Calculated properties

Crystal & Symmetry & System & Method & Volume [Å^3/atom] & measured \\
\hline
monoclinic LaBrClI & No. 6 & 1/1 SL & MACE-MPA-0 (machine-learned potential) & 33.1 & - \\
SrMg2SnGe & I4mm & 3 + 3 superlattice & GGA-PBEsol & 25.2 & - \\
B2 IrAl & No. 221 & - & AM05 & 13.3 & - \\
orthorhombic TaNbN$_{2}$ & No. 25 & 1/1 SL & r²SCAN & 11.4 & - \\
tetragonal cadmium tin nitride (CdSnN$_{2}$) & No. 122 & - & r²SCAN & 15.7 & - \\
hexagonal MnAl$_{2}$Ge & No. 194 & - & GGA-PBEsol & 14.2 & - \\
rhombohedral Nb$_{2}$Mo$_{2}$C$_{3}$ & No. 166 & 2/2 SL & HSE12 & 11.7 & - \\
orthorhombic SrCaMgPAs & No. 36 & - & GGA-PBEsol & 25.3 & - \\
NaNbO3 & P4mm & - & GGA-PBEsol & 12.3 & NaNbO3 (Pbcm): volume 11.92 Å³/atom (diffraction) \\
triclinic Th$_{2}$SnPbS$_{6}$ & No. 2 & 2/2 SL & HSE & 25.4 & - \\
rhombohedral Zr$_{6}$Al$_{2}$BC & No. 166 & 2/2 SL & r²SCAN & 19.0 & - \\
monoclinic Sr$_{2}$Pt$_{4}$SnGeSi$_{2}$ & No. 11 & 2/2 SL & PET-MAD-S 1.6 (machine-learned potential) & 19.8 & - \\
B1 zirconium monocarbide & - & - & rMS-RPBEl & 13.1 & volume 12.98 Å³/atom (298 K, diffraction) \\
hexagonal FrZnAs & No. 187 & - & r²SCAN & 31.7 & - \\
orthorhombic NiRuAl$_{3}$ & No. 65 & 1/1 SL & r²SCAN & 13.1 & - \\
cubic calcium metagermanate perovskite & - & - & AFQMC & 10.4 & CaGeO3 (Pnma): volume 10.32 Å³/atom (diffraction) \\
WN2 & P-6m2 & - & GGA-PBEsol & 9.4 & WN2 (R-3m): volume 13.18 Å³/atom (diffraction) \\
orthorhombic CuInSeS & No. 25 & 1/1 SL & HSE & 23.1 & - \\
hexagonal AuIn$_{2}$ & No. 194 & - & r²SCAN+SOC & 23.2 & AuIn2 (Fm-3m): volume 22.91 Å³/atom (diffraction) \\
hexagonal ZrTiTe$_{2}$ & No. 187 & 4/4 SL & GGA-PBEsol & 21.9 & - \\
monoclinic Zn$_{2}$Cd$_{2}$S$_{2}$SeTe & No. 5 & 1/1 SL & r²SCAN & 25.3 & - \\
trigonal InGaP$_{2}$ & No. 156 & 1/1 SL & MACE-MPA-0+D3(BJ) (machine-learned potential) & 23.1 & - \\
ZnCdSb2P2 & Pm & 1 + 1 superlattice & GGA-PBEsol & 21.2 & - \\
cubic MnRhCoGa & No. 216 & - & r²SCAN & 12.8 & - \\
NiSi & Pmmn & - & PET-OMat-S (machine-learned potential) & 11.6 & NiSi (Pnma): volume 12.09 Å³/atom (diffraction) \\
LaSmMn2Ga2 & P4mm & 1 + 1 superlattice & SevenNet-l3i5 (machine-learned potential) & 22.0 & - \\
hexagonal YAuO$_{2}$ & No. 194 & - & GGA-PBEsol & 16.2 & - \\
tetragonal ZrNb$_{2}$N & No. 129 & - & PET-OMAD-S (machine-learned potential) & 15.0 & - \\
tetragonal AgIn$_{3}$As$_{2}$Se$_{2}$ & No. 115 & - & SOGGA & 27.5 & - \\
NiAs-type aluminum arsenide & - & - & LAK & 18.3 & AlAs (F-43m): volume 22.67 Å³/atom (diffraction) \\
Au & Im-3m & - & EAM (force field) & 17.3 & Au (Fm-3m): volume 16.96 Å³/atom (diffraction) \\
WIrCo2 & Amm2 & - & MACE-MPA-0 (machine-learned potential) & 12.8 & - \\